Simulation summary

## NaOH [Pbcm]
r2SCAN meta-GGA results
calculated band gap: 4.24 eV

## Co3Ir [P-6m2, No. 187]
DFT-LDA results
calculated band gap: 0.00 eV

## δ-V2O5
mBJ results
calculated band gap: 1.98 eV
lab value: V2O5 (Pmmn): band gap = 2.1 eV

## 2H-Si0.5Ge0.5
HSE06 hybrid DFT results
calculated band gap: 1.03 eV
lab value: Si0.5Ge0.5 (alloy, amorphous): optical gap = 1.45 eV (film, hydrogenated a-Si,Ge:H, about 50 at.% Ge, glow discharge, Tauc plot)

## In4B4As3Sb5 [Pmm2, No. 25], +0.75% uniaxial strain along [100]
DFT (PBEsol) results
calculated band gap: 0.00 eV

## ordered Ge0.5Si0.5O2 [Pmma, No. 51]
PBE0@PBE results
calculated band gap: 6.83 eV

## rock-salt MgS, +2% biaxial strain in the (001) plane, other dimensions held
DFT (PBEsol) results
calculated band gap: 2.56 eV

## Bi2O3 [Fdd2, No. 43], +2% biaxial strain in the (010) plane
DFT (PBEsol) results
calculated band gap: 1.60 eV
lab value: unstrained Bi2O3 (P21/c): band gap = 2.9 eV

## ordered SnS1.25Se0.75 [P3m1, No. 156]
optB88-vdW results
calculated band gap: 0.00 eV
lab value: SnS1.25Se0.75 (alloy, P-3m1): optical gap = 1.71 eV (300 K, piezoreflectance)

## TiPbO2S [P4/mmm, No. 123], on the lattice of PbHfO2S
PW91 results
calculated band gap: 0.57 eV

## Hg2Zn2S3Se [Pmm2, No. 25], +1.6% uniaxial strain along [100]
PBE+D3(BJ) results
calculated band gap: 0.25 eV

## VCdO3 [Cmcm, No. 63], started as Cmcm
B3LYP results
calculated band gap: 2.99 eV

## Mo3NbS8 [Imm2, No. 44], +1% biaxial strain in the (001) plane
DFT (PBE) results
calculated band gap: 0.00 eV

## BiScO2Te [I4mm, No. 107], -3% biaxial strain in the (110) plane
GW (G0W0@PBE) results
calculated band gap: 1.58 eV

## sphalerite ZnTe, +1.6% biaxial strain in the (001) plane, other dimensions held
GW (G0W0@PBE) results
calculated band gap: 2.04 eV
lab value: unstrained ZnTe (F-43m): band gap = 2.26 eV

## Zn2HgCdS4 [P3m1, No. 156], -3% biaxial strain in the (0001) plane
HSE06 hybrid DFT results
calculated band gap: 1.58 eV

## ordered Ta0.5Nb0.5O2 [Cmmm, No. 65], at 3 GPa
DFT (PBE) results
calculated band gap: 0.00 eV

## VInC2 [P3m1, No. 156]
DFT (PBE) results
calculated band gap: 0.00 eV

## θ-TaN [P-6m2, No. 187]
BLYP results
calculated band gap: 0.00 eV
lab value: TaN (ε, hexagonal, P-62m): band gap = 0 eV (a metal, no gap)

## NiGeSe2 [P4mm], on the lattice of PbGeSe2
HSEsol results
calculated band gap: 0.00 eV

## AlInO3 [R3m, No. 160]
GW (G0W0@PBE) results
calculated band gap: 3.67 eV

## In4NAs3 [Pmm2, No. 25], -2% biaxial strain in the (010) plane
DFT-LDA results
calculated band gap: 0.00 eV

## CuO [P42/mmc], at 2 GPa
DFT (PBE) results
calculated band gap: 0.00 eV

## Sb2S3 [Pnma, No. 62], -1.5% uniaxial strain along [010]
PBE+D3(BJ) results
calculated band gap: 1.18 eV
lab value: unstrained Sb2S3 (Pnma): band gap = 1.78 eV (298 K, direct)

## W2Se3Te [Imm2], -1.2% biaxial strain in the (010) plane
PBE+D3(BJ) results
calculated band gap: 0.73 eV

## SnZrS4 [P-3m1, No. 164]
GW (G0W0@PBE) results
calculated band gap: 1.72 eV

## ZrS2 [Pa-3]
HSE06 hybrid DFT results
calculated band gap: 0.90 eV
lab value: ZrS2 (P-3m1): band gap = 1.82 eV

## ZnSn2Pb3S6 [P4mm, No. 99]
HSEsol results
calculated band gap: 0.58 eV

## ScAs [Fm-3m], on the lattice of HoAs
DFT (PBE) results
calculated band gap: 0.00 eV

## SnSSe [Cc, No. 9], +1.6% uniaxial strain along [010]
GW (G0W0@LDA) results
calculated band gap: 2.45 eV
lab value: SnSSe (alloy, P-3m1): band gap = 1.59 eV (nanostructure, diffuse reflectance)

## AlGaCu3Ce [P2/m, No. 10], +2.4% biaxial strain in the (010) plane
RPBE results
calculated band gap: 0.00 eV

## anatase-type ZrO2 [I41/amd, No. 141], on the lattice of SnO2
HSE06@PBE results
calculated band gap: 5.78 eV
lab value: unstrained ZrO2 (phase not stated): band gap = 5.8 eV (indirect)